BGa3In2P6 [Pmm2] / vdW-DF2 / formation energy -0.17 eV per atom
Al3Bi3In4P4 [R3m] / PBEsol / elastic constant C44 19.38 GPa / Poisson's ratio (Hill average) 0.314 / longitudinal speed of sound in a polycrystal 3.908 km/s / transverse speed of sound in a polycrystal 2.037 km/s / elastic Debye temperature 223.6 K
Cd7MgO8 [P3m1] / HSE06 (remark: doubtful: it includes the strain energy of another functional's geometry) / formation energy -1.23 eV per atom
GeHgMg2 [Fm-3m] / B1WC / volume 19.6 Å³ per atom
InLu3Mg2 [P-3m1] / MACE-MPA-0 (machine-learned potential) / bulk modulus 52 GPa
ZnSiAs2 (zinc silicon arsenide) [R3m], at 3 GPa / PET-OMat-S (machine-learned potential) (remark: without LO-TO splitting) / highest zone-center phonon frequency 436 cm⁻¹
SSbV2 [R3m] / MACE-MPA-0 (machine-learned potential) / formation energy -0.32 eV per atom
S4SnZn3 [P4/mmm] / r2SCAN / formation energy -0.54 eV per atom
Cs2NaLiZn2Se4 [C222] / LC-ωPBE / lowest optical phonon at the zone centre (negative if imaginary) 47.37 cm⁻¹
Hg4SSe2Te [P4/mmm] / r2SCAN / volume 24.5 Å³ per atom
Cu3Ta4 [P6/mmm] / r2SCAN / density of states within about 0.2 eV of the Fermi level 0.736 states/eV per atom
BiSCl (bismuth sulfide chloride) [P3m1] / rVV10 / volume 28.4 Å³ per atom [experiment: BiSCl (Pnma): volume = 25.79 Å³/atom (diffraction)]